Pd$_6$Ge$_2$Si [P-6, #174], under biaxial strain of +1% in the (0001) plane by SCAN → density of states within about 0.2 eV of the Fermi level 0.205 states/eV per atom
ordered Si$_{0.5}$Ge$_{0.5}$ [Pmm2, #25] by PBEsol → volume 21.4 Å³ per atom
L12 PdAu3 [Pm-3m] by PBE → elastic constant C44 32.37 GPa, Poisson's ratio (Hill average) 0.431, longitudinal speed of sound in a polycrystal 3.240 km/s, transverse speed of sound in a polycrystal 1.129 km/s, elastic Debye temperature 148.0 K
As$_2$SeS$_2$, atomically thin sheet, isotropic in-plane strain of +1% by PBE → ionization energy 5.76 eV
tetragonal LaOCl [P4/nmm], +3% biaxial strain in the (001) plane by PBE → lowest optical phonon at the zone centre (negative if imaginary) 80.24 cm⁻¹, mean electronic relative permittivity 4.282, long-wavelength refractive index (mean over directions) 2.069, birefringence (extraordinary less ordinary index) -0.059
CdZnSeTe [Pm], -2% biaxial strain in the (001) plane by Stillinger-Weber (force field) → energy relative to the unstrained cell 7.131 meV/atom, mean in-plane stress, positive in tension -2.098 GPa
CsLaS2 [R-3m], +3% biaxial strain in the (0001) plane, other dimensions held by PET-OMAD-S (machine-learned potential) → energy relative to the unstrained cell 14.00 meV/atom, mean in-plane stress, positive in tension 2.157 GPa
CeMg [Pm-3m, #221], uniaxial strain ε = +0.8% along [001] by PBEsol → mean Fermi velocity 0.919 10⁵ m/s, energy relative to the unstrained cell 0.107 meV/atom, uniaxial stress, positive in tension 0.130 GPa
LaMn$_2$Ge$_2$ [I4/mmm, #139], ferromagnetic order by revPBE → density of states within about 0.4 eV of the Fermi level 0.649 states/eV per atom, spin polarisation near the Fermi level -23.04 %, largest spin moment on one atom 2.036 μB; vs experiment: LaMn2Ge2 (I4/mmm): ordered moment 3 μB (for Mn, 2 K, neutron diffraction)
W$_5$Mo [Cmmm, #65], uniaxial strain ε = -2% along [100] by PET-OMat-S (machine-learned potential) → energy relative to the unstrained cell 7.919 meV/atom, uniaxial stress, positive in tension -7.889 GPa
LaPb2TaO6 [Fm-3m] by r2SCAN → calculated smallest direct gap 2.068 eV
Cd$_4$Hg$_2$SeTe$_5$ [P3m1, #156], +2.4% biaxial strain in (0001), no Poisson relaxation by PBEsol → mean distance to the nearest neighbour 2.815 Å, shortest distance from Se to its first shell of neighbours 2.698 Å, longest distance from Se to its first shell of neighbours 2.778 Å
NaCoF$_4$ [Pbcn, #60] by r2SCAN → magnetic moment 0.00 μB per atom
SnSeTe, atomically thin sheet by PBEsol → density of states within about 0.2 eV of the Fermi level 0.686 states/eV per atom
TaCr$_2$CN$_2$ [Amm2, #38] by MACE-MPA-0 (machine-learned potential) → lowest optical phonon at the zone centre (negative if imaginary) 115.7 cm⁻¹
ordered In$_{0.25}$Ga$_{0.75}$Te [P3m1, #156] by GW (G₀W₀@PBE) → calculated band gap 0.73 eV
BiInGa2O6 [R-3], R-3 order with 100% unlike pairs by PBE+D3 → electron effective mass 0.75 electron masses
orthorhombic dicalcium silicide, under +1.8% shear between [100] and [010] by PBEsol (remark: without LO-TO splitting) → highest zone-center phonon 264 cm⁻¹
ordered Sn$_{0.5}$Si$_{0.5}$Se$_2$ [C2, #5], under biaxial strain of -1.5% in the (010) plane by PBE → energy relative to the unstrained cell 1.090 meV/atom, mean in-plane stress, positive in tension -0.351 GPa
GaInPSb [R3m], +1.6% uniaxial strain along [0001] by revPBE+D3 → energy relative to the unstrained cell 2.213 meV/atom, uniaxial stress, positive in tension 1.638 GPa
tantalum (Ta) [Im-3m, #229], +1.5% biaxial strain in (001), no Poisson relaxation by PBE → density of states within about 0.2 eV of the Fermi level 1.347 states/eV per atom, mean Fermi velocity 5.892 10⁵ m/s
LaIrP [I4$_1$md, #109], -2.25% biaxial strain in (110), no Poisson relaxation by optB88-vdW → density of states within about 0.2 eV of the Fermi level 0.635 states/eV per atom
Cd5ZnS6 [Cm] by PBE → volume 25.0 Å³ per atom
Hf3ZrO8 [P-42m], -2.25% biaxial strain in the (001) plane by PET-OMAD-S (machine-learned potential) → volume 10.5 Å³ per atom
MnP-type NiSi [Pnma], -1% uniaxial strain along [001] by PBE → lattice constant a 5.146 Å, lattice constant b 3.410 Å, lattice constant c 5.547 Å, density 5.922 g/cm³, mean distance to the nearest neighbour 2.286 Å, shortest distance from Ni to its first shell of neighbours 2.286 Å; vs experiment: NiSi (Pnma): a = 5.175, b = 3.332, c = 5.609 Å (diffraction, on the paper's own axes); unstrained NiSi (orthorhombic, Pnma): density 5.97 g/cm³ (calculated from X-ray lattice constants)
Al$_7$P$_2$As$_5$ [R3m, #160] by PET-OMAD-S (machine-learned potential) → bulk modulus 72 GPa
Co$_2$NiSi$_6$ [P-3m1, #164], under biaxial strain of -1.2% in the (11-20) plane by PBE → strain normal to the (11-20) plane 0.952 %
ordered PtSSe$_{0.5}$Te$_{0.5}$ [C2/m, #12], +1% strain along the [010] axis, no transverse cell relaxation by r²SCAN+D3(BJ) → mean distance to the nearest neighbour 2.452 Å, shortest distance from Te to its first shell of neighbours 2.628 Å, longest distance from Te to its first shell of neighbours 2.682 Å
Mg$_3$SSe$_2$ [P3m1, #156], uniaxial strain ε = -1.5% along [11-20] by PBE (remark: without LO-TO splitting) → highest zone-center phonon 352 cm⁻¹
WSn$_2$S$_3$Se$_3$ [P3m1, #156] by LDA → density of states within about 0.2 eV of the Fermi level 0.198 states/eV per atom
ordered BaCd$_{0.5}$Hg$_{0.5}$Se$_2$ [Pmn2$_1$, #31] by HSE06@PBE → calculated smallest direct gap 1.803 eV
ordered ScIn$_{0.5}$Al$_{0.5}$O$_3$ [R3, #146] by PBEsol (remark: doubtful: it includes the strain energy of another functional's geometry) → formation energy -2.97 eV per atom